Simulation summary

MoTaS₂Se₂, ultrathin sheet, +1% uniaxial strain along the shortest lattice vector
functional: r2SCAN
lattice constant a: 3.375 Å
lattice constant b: 5.783 Å
mean distance to the nearest neighbour: 2.472 Å
height between the outermost atoms: 3.199 Å
shortest distance from Mo to its first shell of neighbours: 2.428 Å
longest distance from Mo to its first shell of neighbours: 2.552 Å

CoVAl in I4mm
functional: PBEsol
lattice constant a: 2.751 Å
lattice constant c: 9.682 Å
density: 6.201 g/cm³
mean distance to the nearest neighbour: 2.457 Å

Zn₁₀Au₃PdMg₂ in Cm
functional: r2SCAN
lattice constant a: 10.32 Å
lattice constant b: 8.550 Å
lattice constant c: 5.981 Å
density: 9.194 g/cm³
mean distance to the nearest neighbour: 2.630 Å
β of the conventional cell: 106.7 °

Al₅CoPt₄ in P4/mmm
functional: PBEsol
lattice constant a: 3.017 Å
lattice constant c: 15.11 Å
density: 11.76 g/cm³
mean distance to the nearest neighbour: 2.598 Å
shortest distance from Pt to its first shell of neighbours: 2.626 Å
longest distance from Pt to its first shell of neighbours: 3.083 Å

Ti4ZnRh in P4/nmm
functional: r2SCAN
lattice constant a: 3.048 Å
lattice constant c: 20.25 Å
density: 6.350 g/cm³
mean distance to the nearest neighbour: 2.711 Å
shortest distance from Ti to its first shell of neighbours: 2.678 Å
longest distance from Ti to its first shell of neighbours: 3.509 Å

Mn₃N₂ in I4/mmm, ε_biax = -1% in the (001) plane
functional: PBEsol
remark: not the ground state
lattice constant a: 2.768 Å
lattice constant c: 11.95 Å
density: 6.995 g/cm³
mean distance to the nearest neighbour: 1.907 Å
shortest distance from Mn to its first shell of neighbours: 1.864 Å
longest distance from Mn to its first shell of neighbours: 1.977 Å
experiment: unstrained Mn3N2 (tetragonal, I4/mmm): a = 2.974, c = 12.126 Å

UGe2 in Cmmm
functional: PBEsol
lattice constant a: 4.040 Å
lattice constant b: 13.62 Å
lattice constant c: 4.177 Å
density: 11.07 g/cm³
mean distance to the nearest neighbour: 2.855 Å
experiment: a = 4.018, b = 15.083, c = 4.098 Å (single crystal, X-ray diffraction, on the paper's own axes)

CaAt₂ in P3̄m1
functional: HSE06+D3
lattice constant a: 4.588 Å
lattice constant c: 7.379 Å
density: 5.678 g/cm³
mean distance to the nearest neighbour: 3.234 Å
shortest distance from At to its first shell of neighbours: 3.234 Å
longest distance from At to its first shell of neighbours: 3.234 Å

Xe in Im3̄m
functional: HSE06+D3
lattice constant a: 5.266 Å
density: 2.985 g/cm³
mean distance to the nearest neighbour: 4.561 Å
shortest distance from Xe to its first shell of neighbours: 4.561 Å
longest distance from Xe to its first shell of neighbours: 4.561 Å
experiment: Xe (solid, Fm-3m): density 3.6 g/cm³

Al₅In₂P₃Sb₄ in R3m
functional: r2SCAN
lattice constant a: 4.232 Å
lattice constant c: 72.98 Å
density: 4.156 g/cm³
mean distance to the nearest neighbour: 2.537 Å

LiH₃O₂ in C2/m, ε_biax = -1.5% in the (001) plane
functional: HSE06+D3
lattice constant a: 7.162 Å
lattice constant b: 8.069 Å
lattice constant c: 3.141 Å
density: 1.619 g/cm³
mean distance to the nearest neighbour: 1.146 Å
shortest distance from O to its first shell of neighbours: 0.966 Å
experiment: LiH3O2 (C2/m): a = 7.37, b = 8.26, c = 3.19 Å (diffraction, on the paper's own axes); unstrained LiH3O2 (C2/m): density 1.51 g/cm³ (293 K)

SrCu2Ga2 in P4/nmm
functional: PBEsol
lattice constant a: 4.247 Å
lattice constant c: 10.14 Å
density: 6.427 g/cm³
mean distance to the nearest neighbour: 2.631 Å